According to PBEsol, a sheet of Sn2GeS3 has an IP of 4.56 eV.
According to r²SCAN+rVV10, neutral aluminum on the silver site (site 1 of 2) in Ag4Al3 [R3, rhombohedral] (28-atom cell, Ag-rich) (remark: doubtful: it includes the strain energy of another functional's geometry) has a ΔEf of 0.28 eV.
At the PBEsol level, the (001) facet of RhCo [I41/amd, tetragonal] (12.9 Å film) shows a vacuum work function of 5.00 eV.
At the SG4 level, the (101) facet of HfNb2Si2 [P4/mbm, tetragonal] (10.8 Å film) (remark: doubtful: it includes the strain energy of another functional's geometry) shows a surface energy σ of 2.93 J/m2.
According to HSE06, the (10-10) facet of LiCrSe2 [P-3m1, trigonal] (9.5 Å film) has a maximum atom-resolved spin moment of 3.158 μB.
Experiment gives Bi2Te3 (rhombohedral tetradymite, R-3m) a band gap of 0.13 eV (earlier experiments). According to GW (G0W0@r²SCAN), Bi2Te3 [R3m, rhombohedral] has a calculated band gap of 0.71 eV.
According to PBEsol, the (101) facet of TiTa4Mo5 [P4/mmm, tetragonal] (9.4 Å film) (remark: doubtful) has a density of states within about 0.2 eV of the Fermi energy of 0.923 states/eV per atom.
According to PBEsol, Hf8Ni4AsP3 [Cm, monoclinic] has a volume of 16.0 Å^3/atom.
According to HISS, the (110) facet of K2NaCrF6 [Fm-3m, cubic] (5.8 Å film) (remark: doubtful: it includes the strain energy of another functional's geometry) has a surface energy σ of 0.47 J/m2.
At the PET-OMAD-S (machine-learned potential) level, Ti8Si2C3N [Cm, monoclinic] shows a Hill shear modulus of 108.3 GPa, a polycrystalline Young's modulus (Hill) of 270.2 GPa, a highest Γ-point phonon frequency of the simulation cell of 629.7 cm^-1, a ΔE_mix vs. Cmcm Ti4SiN2 and Cmcm Ti4SiC2 of -6.296 meV/atom, a Poisson's ratio (Voigt–Reuss–Hill average) of 0.248 and a longitudinal sound speed in the polycrystalline material of 8.259 km/s.
According to r²SCAN+D4, the (11-20) facet of Al2PAs [R-3m, rhombohedral] (7.2 Å film) has a surface energy σ of 0.84 J/m2.
According to r²SCAN+SOC, the (010) facet of Y6C2PS3 [C2/m, monoclinic] (5.6 Å film) has a calculated band gap of 0.00 eV.
At the r²SCAN+rVV10 level, Mn substituting for Cu (8-fold site) in Sr5Cu3 [Fmmm] (1 in 12) shows a density of states within about 0.4 eV of the Fermi energy of 0.696 states/eV per atom, a spin polarization ratio near the Fermi energy of -4.30 %, a total magnetization of the cell of 4.368 μB and a maximum atom-resolved spin moment of 4.914 μB.
According to SOGGA, La2S2Po [P-3m1] has an average ε∞ of 8.430 and a mean long-wavelength refractive index of 2.903.
According to r2SCAN, antimony substituting for germanium (3-fold site) in ZrGe2N4 [R3m, rhombohedral] (1 in 8) has an a-axis lattice constant of 6.063 angstrom, a lattice parameter c of 15.48 angstrom, an avg. dopant–NN distance (3 neighbors) of 2.043 angstrom and an atomic volume change ΔΩ/Ω0 of 3.021 %.
According to sX-LDA, CsAuSe2S [C2/c] has a calculated direct gap Eg,dir of 2.106 eV.